Simulation summary

We ran PBEsol on the (010) surface of In3PAs2 (space group Imm2) (12.8 Å film) and found that its specific surface energy is 0.56 J m⁻².
When an antimony substitutional on selenium (SbSe) (site 2 of 3) in NbWSe3Te (space group P3m1, trigonal) (1 of 12 replaced) is calculated with PBE+D3(BJ), the unit-cell parameter a is 3.353 angstrom, the cell parameter along the c axis is 13.32 angstrom, the average bond length at the dopant site (3 nearest neighbors) is 2.850 angstrom and the atomic volume change ΔΩ/Ω_0 is 0.131 %.
When the (001) surface plane of Ni2Cu3 (space group C2/m, monoclinic) (slab thickness = 5.3 Å) is calculated with PW91 (remark: doubtful: it includes the strain energy of another functional's geometry), the specific surface energy is 2.50 J m⁻².
We ran PBE on TiNb3C4 (space group Pm-3m, cubic) (remark: doubtful: it includes the strain energy of another functional's geometry) and found that its ΔH_mix relative to TiC (Fm-3m) and NbC (Fm-3m) is -18.28 meV per atom.
We ran LDA on the (11-20) surface of Sr2CaF6 (space group P-3m1) (7.9 Å film) and found that its specific surface energy is 0.69 J m⁻².
When D019 MoRh3 is calculated with PBE, the unit-cell parameter a is 5.498 angstrom, the cell parameter along the c axis is 4.367 angstrom, the mass density is 11.76 g cm⁻³, the nearest-neighbor distance averaged over all atoms is 2.698 angstrom and the shortest interatomic contact is 2.698 angstrom. As measured, it has a = 5.456, c = 4.35 Å (ε, MgCd3 type).
When the (11-20) surface plane of PtSTe (space group P3m1, trigonal) (slab thickness = 7.7 Å) is calculated with r2SCAN, the density of states within about 0.2 eV of the Fermi energy is 0.616 states/eV per atom.
When the (11-20) surface of Zn2SSe (space group R3m) (7.8 Å film) is calculated with PET-OMat-S (machine-learned potential), the specific surface energy is 0.32 J m⁻².
We ran LDA on cubic SrNbO3 and found that its mean atomic volume is 12.7 Å3/atom. As measured, SrNbO3 (Pnma) has a volume of 13.07 Å³/atom (diffraction).
When the (100) surface of Re3Ir (space group I4/mmm) (5.8 Å film) is calculated with PBE (remark: doubtful: it includes the strain energy of another functional's geometry), the specific surface energy is 3.79 J m⁻².
When the (11-20) surface plane of ZnSnAsSb (space group R3m, rhombohedral) (slab thickness = 6.4 Å) is calculated with BLYP (remark: doubtful), the density of states within about 0.2 eV of the Fermi energy is 0.262 states/eV per atom.
We ran PET-OMat-S (machine-learned potential) on Se substituting for Sb in hexagonal Rb3Sb (space group P63/mmc) (1 in 6) and found that its energy of substitution is -1.30 eV.